Calculated properties

Cs$_{4}$SnO$_{4}$ in C2/m, monoclinic; HSE06; calculated VBM–CBM gap 2.74 eV
C$_{4}$H$_{5}$N$_{3}$O$_{2}$ in P1, triclinic, +2% strain applied along the [010] axis; DD-r2SCANH; calculated VBM–CBM gap 5.13 eV
Ta2Ag3 in I4/mmm; OFR2; calculated VBM–CBM gap 0.00 eV
C10H20N6NiO8S2 in P-1, at 1 GPa; LDA; calculated VBM–CBM gap 1.28 eV
CdHgZn$_{2}$S$_{4}$ in Pm, monoclinic; GW (G₀W₀@PBEsol); calculated VBM–CBM gap 1.76 eV
TaIr2Co in Amm2; PBEsol; calculated VBM–CBM gap 0.00 eV
Ga2B3N3P2 in I-4m2; TM; calculated VBM–CBM gap 0.00 eV
Sc$_{3}$HfCo$_{4}$ in Pmmm, orthorhombic, ferromagnetic; PBEsol; calculated VBM–CBM gap 0.00 eV
Pb$_{4}$Zn$_{2}$S$_{3}$Te$_{3}$ in P3m1, trigonal, under 3 GPa pressure; r²SCAN; calculated VBM–CBM gap 0.61 eV
Ta4AlW5 in P4/mmm, +2.4% biaxial strain in the (100) plane, other dimensions held; HSE06; calculated VBM–CBM gap 0.00 eV
Cs$_{6}$TeSO$_{8}$F$_{2}$ in F$\bar{4}$3m, cubic; HSE06; calculated VBM–CBM gap 4.16 eV
C12H4N4S3 in Pna21, at 4.5 GPa; HSE06+D3(BJ); calculated VBM–CBM gap 1.62 eV
MoO$_{3}$ in Cmcm, orthorhombic, +1.6% (100) biaxial strain, out-of-plane dimension fixed; HSE06; calculated VBM–CBM gap 1.07 eV; vs experimental value: unstrained MoO3 (orthorhombic alpha-MoO3, Pnma): band gap = 3.2 eV
MgLa$_{2}$ZrO$_{6}$ in R$\bar{3}$, rhombohedral, +1.5% (0001) biaxial strain, out-of-plane dimension fixed; HSE06; calculated VBM–CBM gap 5.94 eV
Pb$_{2}$Cd$_{3}$SnS$_{6}$ in P3m1, trigonal; HSE06; calculated VBM–CBM gap 0.85 eV
MgAg$_{2}$SiTe$_{4}$ in I$\bar{4}$2m, tetragonal, -1% strain applied along the [110] axis; r²SCAN; calculated VBM–CBM gap 0.94 eV